DFT results

According to TASK, ordered Ba₀.₅Ca₀.₅InAs₀.₅P₀.₅ [C2/m] has a calculated band gap of 0.89 eV.

According to HSE06, ScAlPAs [Cm] has a calculated band gap of 1.99 eV.

At the HSE06 level, Cd4Zn4S5Se3 [R3m] (on the lattice of Mg4Zn4S5Se3) shows a calculated band gap of 1.84 eV.

According to RS-DDH, SnSi₅C₆ [P3m1] has a calculated band gap of 1.60 eV.

According to r2SCAN, Heusler FeCo2Ge [Fm-3m] (+2.4% uniaxial strain along [110], other dimensions held) has a calculated band gap of 0.00 eV.

According to LC-ωPBE+SOC, chalcopyrite MgGeP₂ (+2.25% shear strain between [100] and [001]) has a calculated band gap of 6.28 eV. Experimentally, unstrained MgGeP2 (sphalerite, F-43m) has a band gap of 2.0 eV.

At the DSH level, ordered Mg₀.₅Zn₀.₅S [R3m] shows a calculated band gap of 4.39 eV.

At the GW (G₀W₀@r²SCAN) level, ordered Hg₀.₇₅Mg₀.₂₅Se₀.₂₅Te₀.₇₅ [Pmm2] shows a calculated band gap of 0.47 eV.

According to QSGW, ordered Mg₀.₅Zn₀.₅Se [P4̄m2] has a calculated band gap of 3.75 eV.

At the PBEsol level, LaAuO₃ [Ama2] shows a calculated band gap of 1.89 eV.

According to HSE06, NiTe₂ [Pa3̄] (on the lattice of PdTe2) has a calculated band gap of 0.00 eV. In experiments on unstrained NiTe2 (P-3m1), the band gap is 0 eV (a metal, no gap).

According to HSE06, rhombohedral KNbO₃ [R3m] has a calculated band gap of 3.86 eV.

According to GLLB-SC, CuZn₂GaTe₄ [I4̄2m] (-0.8% biaxial strain in the (100) plane) has a calculated band gap of 1.36 eV.

According to optB86b-vdW, Hf₂Ti₂CN₃ [P3̄m1] (on the lattice of Hf2Zr2CN3) has a calculated band gap of 0.00 eV.

According to HSE06, LiRhF₄ [Cmmm] (+1.2% uniaxial strain along [010]) has a calculated band gap of 3.68 eV.

At the HISS level, Nb₃Se₂Te₄ [P3m1] (at 2 GPa) shows a calculated band gap of 0.00 eV.

According to HSE06, ZnV₂O₆ [Amm2] (at 4 GPa) has a calculated band gap of 3.26 eV. Measurements on ZnV2O6 (C2/m) at ambient pressure find a band gap of 2.09 eV (powder, diffuse reflectance).

According to rVV10, Bi₃InS₆ [R3m] has a calculated band gap of 0.67 eV.

At the HSE06 level, B₄PAsSb₂ [I4̄2m] (+1.5% biaxial strain in the (001) plane) shows a calculated band gap of 1.24 eV.

According to PBEsol+DMFT, Zr₂RhHg [P4/mmm] has a calculated band gap of 0.00 eV.

According to HSE06, MgLuCu₂ [Fm3̄m] has a calculated band gap of 0.00 eV.

At the HSE06 level, CaPd₂Sb [R3̄m] shows a calculated band gap of 0.00 eV.

According to HSE06, ordered Ba₀.₅Sr₀.₅FeS₃ [Fm3̄m] has a calculated band gap of 0.00 eV.

At the MN15 level, ordered Ga₀.₅Al₀.₅P₀.₅Sb₀.₅ [P4̄m2] (at 1.5 GPa) shows a calculated band gap of 2.24 eV.